{"formula": "β-MgAgSb", "case": "+2.25% biaxial strain in the (100) plane", "experiment": "unstrained MgAgSb (I-4c2): volume 22.27 Å³/atom (diffraction)", "xc": "r2SCAN meta-GGA", "average volume per atom [Å^3/atom]": 22.8}
{"formula": "Si₂CGe", "sg": "P4̄m2", "case": "at 7.5 GPa", "xc": "DFT (PBEsol)", "average volume per atom [Å^3/atom]": 14.1}
{"formula": "BiTe", "sg": "Fm-3m", "experiment": "volume 33.85 Å³/atom (diffraction)", "xc": "r2SCAN meta-GGA", "average volume per atom [Å^3/atom]": 33.8}
{"formula": "Ir₃Si", "sg": "I4/mcm", "xc": "rSCAN", "average volume per atom [Å^3/atom]": 13.8}
{"formula": "Ga4AlN5", "sg": "I-4", "xc": "r2SCAN meta-GGA", "average volume per atom [Å^3/atom]": 11.2}
{"formula": "HgZn₇S₄Se₄", "sg": "P3m1", "xc": "DFT (PBEsol)", "average volume per atom [Å^3/atom]": 21.4}
{"formula": "Zr2RuZn", "sg": "P4/mmm", "xc": "DFT (PBEsol)", "average volume per atom [Å^3/atom]": 17.4}
{"formula": "MgSc₂Pt₂", "sg": "Immm", "xc": "revTPSS", "average volume per atom [Å^3/atom]": 18.7}
{"formula": "MoCu2", "sg": "P4/mmm", "xc": "DFT (PBEsol)", "average volume per atom [Å^3/atom]": 16.7}
{"formula": "Na₂YBiTe₄", "sg": "P2/m", "xc": "DFT-LDA", "average volume per atom [Å^3/atom]": 30.4}
{"formula": "WC-type MoN", "experiment": "MoN (P63mc): volume 10.01 Å³/atom (diffraction)", "xc": "N12", "average volume per atom [Å^3/atom]": 9.8}
{"formula": "Re2NiSn3", "sg": "Cmmm", "xc": "vdW-DF-C09", "average volume per atom [Å^3/atom]": 19.5}
{"formula": "Cu2InAlSe4", "sg": "I-4", "case": "+1.5% biaxial strain in the (001) plane", "xc": "SevenNet-l3i5+D3(BJ) (machine-learned potential)", "average volume per atom [Å^3/atom]": 23.0}
{"formula": "TiAgAl", "sg": "P6₃/mmc", "xc": "DFT (PBEsol)", "average volume per atom [Å^3/atom]": 16.1}
{"formula": "KRbAl₂Te₄", "sg": "P2/m", "xc": "r2SCAN+D3(BJ)", "average volume per atom [Å^3/atom]": 35.7}
{"formula": "Sc₂PbSnO₆", "sg": "R3", "xc": "DFT-LDA", "average volume per atom [Å^3/atom]": 12.7}